Compound, Space group, System, Theory, Remark, Calculated smallest direct gap [eV], measured
In3GaSe3S, P3m1, -4.5% biaxial strain in the (0001) plane, B3LYP, -, 2.452, -
K₃TeF, Pm3̄m, -2.4% biaxial strain parallel to (001), HSE06@PBE, -, 3.474, -
Cu₂InScO₄, P3̄m1, -, rev-vdW-DF2+U, -, 1.591, -
rock-salt magnesium selenide, -, uniaxial strain ε = +0.75% along [110], DFT-PBE, -, 2.325, "unstrained MgSe (zincblende, F-43m): band gap 4.0 eV"
SiO2, P6222, +1.2% biaxial strain in the (10-10) plane, HSE06@PBE, -, 7.632, "unstrained SiO2 (P42/mnm): optical gap 8.75 eV (single crystal, 290 K, optical absorption threshold)"
YScTa₂O₈, P2, uniaxial strain ε = +2% along [010], DFT-r2SCAN, -, 4.678, -
ordered In₀.₇₅Ga₀.₂₅Te₀.₂₅Se₀.₇₅, P3m1, -, GW (G₀W₀@PBE), -, 0.539, -
PbSrTi2O6, Fm-3m, +1% uniaxial strain along [001], DFT-r2SCAN, -, 2.298, -
Zr2Co2BiSb, R3m, -, DFT-PBEsol, -, 1.036, -
scheelite-type NaO₄I, I4₁/a, under an applied pressure of 6 GPa, PW91, -, 2.051, -
sodium hexafluoroindate (Na₃InF₆), Fm3̄m, -, WC, -, 4.977, -
BaWO4, I41/a, at 6 GPa, HSEsol, -, 6.343, -
ScGaAlN₃, I4mm, -3% biaxial strain parallel to (001), DFT-PBEsol, -, 0.608, -
h-boron nitride, -, +1% biaxial (0001) strain at constant perpendicular cell length, HSE06@PBE, -, 4.763, "BN (hexagonal (h-BN), P63/mmc): smallest direct gap 6.45 eV (film, doped, 300 K, photocurrent excitation spectroscopy)"
beta-Mg3As2, P-3m1, -, HSEsol, -, 1.647, "Mg3As2 (cubic, Ia-3): band gap 2.6 eV"
dialuminum triselenide (Al₂Se₃), P3̄m1, -, HSE06@PBE, -, 1.900, "Al2Se3 (wurtzite, P63mc): band gap 3.1 eV (298 K)"
AlBN₂, Pmma, -, DFT-HSE06, -, 4.041, -
MgBrI, P3m1, "ε = +1.6% along [112̄0], all other strain components zero", GLLB-SC, -, 5.675, -
K₆ZnSe₄, P6₃mc, -, RPBE+D3(BJ), -, 1.889, -
Ga₅AlP₆, Cm, under +2.25% shear between [001] and [010], DFT-PBE, -, 1.554, -
ScGaO₃, R32, +2% biaxial strain parallel to (0001), DFT-PBEsol, -, 3.208, -
Al3P2As, P3m1, "-3.6% uniaxial strain along [0001], other dimensions held", HSE06@PBE, -, 3.013, -
AgLiNb₂O₆, R3, using the NaLiNb₂O₆ cell parameters, DFT-PBE, -, 2.234, -
rhombohedral germanium(II) telluride, -, +1.6% biaxial strain parallel to (112̄0), HSE03, -, 0.805, -
K4SbTaO6, P3, -, HSEsol, -, 4.189, -
KMoS₂, P1̄, uniaxial strain ε = -2% along [100], SCAN, -, 1.091, -
ordered Si₀.₅Ge₀.₅C₇, Imm2, +1.5% biaxial (100) strain at constant perpendicular cell length, HSE06@PBE, -, 2.260, -
orthorhombic Ca2Si, Pnma, -, LDA (VWN), doubtful: the gap is so narrow that the bands may be crossed or inverted, 0.124, band gap 0.9 eV (298 K)
Cs2GeCl3I3, R3m, -, PBEsol0, -, 1.774, -
Y₂GeSiO₇, Cm, -, DFT-PBEsol, -, 4.271, -
BiSc₃SeTe₅, Cm, -, PBE+D3(BJ), -, 0.461, -
vacancy-ordered double perovskite Cs2SnBr6, Fm-3m, -, PBEsol+D3, -, 0.859, -